Ga2SeS (P-6m2); rev-vdW-DF2; mean atomic volume 24 Å^3/atom
GeSSe (P3m1); PBE+D3(BJ); mean atomic volume 21 Å^3/atom
ZrHfLaRbO₆ (Cm); PBE; mean atomic volume 14 Å^3/atom
NbFeO₂Se₂ (P2/m), spins alternating (010) planes; rev-vdW-DF2; mean atomic volume 17 Å^3/atom
GdSeS (P4/nmm); PBE; mean atomic volume 22 Å^3/atom
CuAu-ordered Al₀.₅Ga₀.₅As, +1% uniaxial strain along [100]; GFN1-xTB (tight binding); mean atomic volume 23 Å^3/atom
double perovskite Ba2FeMoO6 (Fm-3m); PBE; mean atomic volume 13 Å^3/atom; vs experimental value: volume 13.13 Å³/atom (diffraction)
rhombohedral Bi2Se3 (R-3m); PET-OMat-S+D3(BJ) (machine-learned potential); mean atomic volume 28 Å^3/atom; vs experimental value: volume 28.38 Å³/atom (diffraction)
Na₃InO₂ (Pmmm); PBE; mean atomic volume 18 Å^3/atom
Cu₃YBa₂O₈ (P4/mmm), at 8 GPa; r2SCAN; mean atomic volume 12 Å^3/atom
WVTaN₃ (Amm2), -2.4% uniaxial strain along [001]; PBEsol; mean atomic volume 10 Å^3/atom
SiC (Pmma), at 4 GPa; r²SCAN+D4; mean atomic volume 10 Å^3/atom; vs experimental value: SiC (R3m) at ambient pressure: volume 10.33 Å³/atom (diffraction)